formula & space group & method & remark & result & experimental value \\
\hline
PdPb & P63/mmc & r2SCAN meta-GGA & metallic, and in good metals electrons carry most of the heat & Debye mean of the sound speeds 1.54 km/s; highest sound speed in any direction 3.56 km/s; lowest sound speed in any direction 0.98 km/s; acoustic impedance of a polycrystal 38.3 MRayl; least lattice thermal conductivity at 300 K by Cahill's model 0.41 W/(m K) & - \\
Bi2Si2O7 & C2/m & BEEF-vdW & - & magnetic moment 0.00 μB per atom & - \\
hexagonal LiY$_{3}$SiSe$_{6}$S & #173 & r2SCAN+rVV10 & - & magnetic moment 0.00 μB per atom & - \\
HI & P42/n & r2SCAN+rVV10 & - & field gradient Vzz at I 90.53 10²¹ V/m²; asymmetry η of the gradient at I 0.12; frequency of ¹²⁷I's highest NQR line 450.5 MHz & - \\
orthorhombic scandium tungsten oxide (Sc$_{2}$WO$_{6}$) & #60 & r2SCAN meta-GGA & - & theoretical band gap 3.35 eV & - \\
HfSnN2 & R3m & optB86b-vdW & - & volume 14.9 Å³ per atom & - \\
LuZnAlC2 & P3m1 & r2SCAN+rVV10 & - & formation energy -0.30 eV per atom & - \\
Cs2ZrF6 & P-3m1 & r2SCAN meta-GGA & - & density 4.43 g/cm³; energy above competing phases -36 meV/atom; cohesive energy 5.06 eV/atom & - \\
KLiNb2O6 & R3 & r2SCAN meta-GGA & - & density 4.34 g/cm³; cohesive energy 5.96 eV/atom & - \\
tetragonal Ba-Ca-Sn compound BaCaSn & #129 & r2SCAN+rVV10 & - & magnetic moment 0.00 μB per atom & - \\
PrAgSn & P63mc & r2SCAN meta-GGA & - & volume 25.8 Å³ per atom & - \\
monoclinic SrZn$_{2}$Ge$_{2}$O$_{7}$ & #15 & r2SCAN meta-GGA & - & volume 13.5 Å³ per atom & - \\
Ni3Bi2S2 & C2/m & r2SCAN meta-GGA & - & root-mean-square Fermi velocity 5.85 10⁵ m/s; ratio of the middle to the lowest plasma frequency 1.3 & - \\
rhombohedral potassium gold phosphide (K$_{3}$Au$_{3}$P$_{2}$) & #166 & r2SCAN meta-GGA & - & electron mass in the lightest direction 0.30 mₑ; electron mass in the heaviest direction 0.70 mₑ; density-of-states mass of the electrons 1.30 mₑ; electrons' distance to the next band at their edge 1.29 eV; electrons' least distance to the next band, among the states near their edge 0.54 eV; hole mass in the lightest direction 0.55 mₑ & - \\
trigonal lithium zinc silicide (Li$_{4}$Zn$_{5}$Si$_{3}$) & #156 & r2SCAN+rVV10 & - & density 4.10 g/cm³; cohesive energy 2.60 eV/atom; states at Fermi level 0.112 per eV per atom & - \\
monoclinic gallium sulfide (GaS) & #12 & r2SCAN+rVV10 & - & static dielectric constant 9.1 & GaS (P63/mmc): static permittivity = 8.63 (average over crystal directions) \\